Simulation summary

We ran HSE06 on rock-salt HoS (remark: 4f levels left out) and found that its calculated band gap Eg is 0.00 eV.

We ran HSE06 on LiGeSeS in P2_1/c and found that its calculated band gap Eg is 2.58 eV.

We ran DD-r2SCANH with spin-orbit coupling on Zn2In2GaAs3Te2 in C2 and found that its excess of the smallest direct bandgap over the fundamental bandgap at the DD-r2SCANH level is 0.00 eV.

When LiIrSn2 in Fm-3m is calculated with optB86b-vdW, the mass density is 10.26 g/cc, the E_compound − E_competing phases is 74 meV per atom and the density of states at the Fermi energy is 0.37 per eV per atom.

When Bi4Nb10TcTeO36 in P-1 is calculated with HSE06, the calculated band gap Eg is 2.40 eV.

When La23PdO24(O2)12 in Pm is calculated with r2SCAN, the mass density is 6.05 g/cc, the E_compound − E_competing phases is 32 meV per atom and the E_coh per atom is 6.21 eV per atom.

We ran r2SCAN on helium in an interstitial position (He_i) in Hf4Ir2Pd2Sn2SbAs in C2 and found that its interstitial helium binding energy is -1.03 eV, its change in cell volume induced by one extra helium atom is 2.8 Å³ and its change in the cell's net magnetic moment due to a single helium interstitial is 0.00 Bohr magnetons.

When CsRbMo3Tc3Sb3Se3 in P2_1/m is calculated with r2SCAN+rVV10, the mass density is 6.35 g/cc, the E_compound − E_competing phases is 81 meV per atom and the E_coh per atom is 4.47 eV per atom.

When GdHf16V(CN2)9N18 in P3 (temperature: 1600) is calculated with PET-OMat, the thermal expansion anisotropy (α_max − α_min along the cell axes) from 300 K to 1600 K in MD with a universal potential is 3.0 ppm/°C.

We ran r2SCAN on Sc12Sb4N11 in P-3m1 and found that its cell volume per atom is 14.4 Å³/atom.

When the (101) face of LaCo9Ge4 in I4/mcm is calculated with r2SCAN, the surface energy σ is 1.82 J/m^2.

In experiments on Ni(NO3)2 (phase not stated), the formation enthalpy is -428 kJ/mol. When Ni(NO3)2 in P-1 is calculated with r2SCAN+U+rVV10, the formation energy per atom is -0.56 eV per atom.

When CuMoO4 (P-1) is measured, the formation enthalpy is -226.6 kcal/mol. We ran r2SCAN on CuMoO4 in Cmcm and found that its formation energy per atom is -1.61 eV per atom.

Experiment gives AgTaS3 (Cmcm) a volume of 18.39 Å³/atom (diffraction). When AgTaS3 in Cmcm is calculated with r2SCAN+rVV10, the cell volume per atom is 18.4 Å³/atom.

When Na3Ti14N18 in P-31m is calculated with r2SCAN, the net magnetic moment μ is 0.00 μ_B/atom.

We ran r2SCAN on AgZnAsO4 in P6_3 and found that its net magnetic moment μ is 0.00 μ_B/atom.

When Cs2Mg2PtTiSb2O12 in P312 is calculated with r2SCAN, the net magnetic moment μ is 0.00 μ_B/atom.

When LiInI2 in I-42d is calculated with HSE06+D3, the formation energy per atom is -0.85 eV per atom.

When Zn2NiRe2TeO14 in P-31c is calculated with r2SCAN+rVV10, the net magnetic moment μ is 0.00 μ_B/atom.

In the lab, CsCuHfSe3 (Cmcm) shows a band gap of 1.2 eV (powder, diffuse reflectance). When CsCuHfSe3 in Cmcm is calculated with HSE06, the calculated lowest direct bandgap is 1.14 eV and the calculated band gap with SOC is 1.09 eV.

We ran HSE06 on Mg4TcN5 in I-4 and found that its cell volume per atom is 12.9 Å³/atom.

We ran r2SCAN on Nd2SmPa3O12 in Imma (remark: 4f moments left out) and found that its net magnetic moment μ is 0.00 μ_B/atom.

When Ni3PdB2 in Fmm2 is calculated with r2SCAN, the shear modulus is 80 GPa and the E is 217 GPa.

When Sn4V16O47Se in P1 is calculated with r2SCAN, the cell volume per atom is 15.0 Å³/atom.

When antimonselite (Sb2Se3) is calculated with G₀W₀@r2SCAN (with r2SCAN's spin-orbit coupling added), the calculated difference between the direct and fundamental band gaps (G0W0+SOC) is 0.02 eV.

When InGa5Al2N8 in I-4m2 is calculated with r2SCAN+rVV10, the bulk elastic modulus is 194 GPa.

We ran r2SCAN+U on Ho5Mn2O12 in C2/m (remark: 4f moments left out) and found that its net magnetic moment μ is 0.26 μ_B/atom.

We ran r2SCAN on interstitial H in Zr3Zn17 in Im-3 and found that its interstitial hydrogen binding energy is -0.18 eV, its change in cell volume induced by one extra hydrogen atom is 2.5 Å³ and its change in the cell's net magnetic moment due to a single hydrogen interstitial is 0.00 Bohr magnetons.

When RhTi4Te10 in C2/m is calculated with r2SCAN+rVV10, the net magnetic moment μ is 0.00 μ_B/atom.

We ran r2SCAN on K2Si2H7 in R3 and found that its calculated lowest direct bandgap is 3.16 eV.

When Hf18Si19 in P-4m2 is calculated with r2SCAN, the ⟨γ⟩_Wulff is 1.39 J/m^2, the Wulff area ratio A_{hkl}/A_total for the dominant form is 39 %, the flatness of the equilibrium crystal shape is 1.47, the elongation of the Wulff polyhedron is 1, the ECS sphericity is 0.83 and the formation energy of a 5-nanometer particle is -0.577 eV per atom.

We ran r2SCAN on Zr5Sn3 in P6_3/mcm and found that its bulk elastic modulus is 111 GPa.